DFT results

When HfGeSiO6 (P2, no. 3) is calculated with r²SCAN, the average nearest-neighbor distance at the 4-coordinate Hf site is 1.927 Å.
When ordered LiTa0.5Nb0.5O3 (R3, no. 146) is calculated with revPBE (remark: doubtful: it includes the strain energy of another functional's geometry), the E_f is -2.63 eV/atom.
When PdNi2 (C2/c, no. 15) (under biaxial strain of +0.8% in the (010) plane) is calculated with PET-OMat-S (machine-learned potential), the elastic strain energy is 1.616 meV/atom and the ⟨σ∥⟩ (tension positive) is 2.582 GPa.
We ran SCAN on Ge5C3 (P-43m) and found that its theoretical electronic band gap is 0.00 eV.
When PbMg2SeTe2 (Imm2, no. 44) (+2% strain applied along the [010] axis) is calculated with r²SCAN, the elastic strain energy is 0.937 meV/atom and the uniaxial stress σ (positive in tension) is 0.415 GPa.
We ran PBE on ordered In0.5Ga0.25Al0.25N (P3m1, no. 156) (ordered, space group P3m1, 20% unlike pairs) and found that its configurational energy relative to the ordered P3m1 structure containing 40% unlike pairs is 1.190 meV/atom.
We ran PBEsol on AgTlI2 (I4/mcm, no. 140) (under biaxial strain of -1% in the (001) plane) (remark: without LO-TO splitting) and found that its highest Γ-point phonon frequency is 139 cm⁻¹.
When GaAl2N3 (Immm, no. 71) (under biaxial strain of +2% in the (001) plane) is calculated with PBE, the a-axis length is 2.986 Å, the cell parameter along the b axis is 4.222 Å, the cell parameter along the c axis is 8.738 Å, the theoretical density is 4.995 g cm⁻³, the mean nearest-neighbour (NN) spacing is 2.064 Å and the smallest first-neighbour distance of gallium is 2.111 Å.
When Ho3Ni7C2 (R-3m, no. 166) is calculated with PBE, the E_f is -0.28 eV/atom.
When MgZn5O6 (P31m) (+2% biaxial strain in the (10-10) plane) is calculated with PBEsol, the volume per atom is 12.1 Å^3/atom.
We ran PBEsol on KTO (Pm-3m, no. 221) (under biaxial strain of +2.4% in the (111) plane) and found that its theoretical electronic band gap is 1.90 eV. Experimentally, unstrained KTaO3 (cubic perovskite, Pm-3m) has a band gap of 3.57 eV (electroreflectance).
We ran PBEsol on Al2Cu (P-3m1, no. 164) (under biaxial strain of -2% in the (0001) plane) and found that its lowest q = 0 optical phonon frequency ν_opt (minus sign if imaginary) is 155.8 cm⁻¹.
We ran PBE on GeSn2N4 (Pm) and found that its theoretical density is 5.661 g cm⁻³, its mean nearest-neighbour (NN) spacing is 1.955 Å, its a-axis length is 8.419 Å, its cell parameter along the b axis is 3.347 Å, its cell parameter along the c axis is 8.658 Å and its angle β between the conventional lattice vectors a and c is 118.3 degrees.
We ran LDA on a 2D sheet of MgP2SnS6 and found that its electron affinity (EA) is 4.04 eV.
We ran PBE on rutile VO2 (P42/mnm) and found that its volume per atom is 10.0 Å^3/atom. Experiment gives it a volume of 9.77 Å³/atom (diffraction).
We ran HSE06@PBE on SnZn3O4 (Cm, no. 8) and found that its theoretical lowest direct bandgap is 2.269 eV.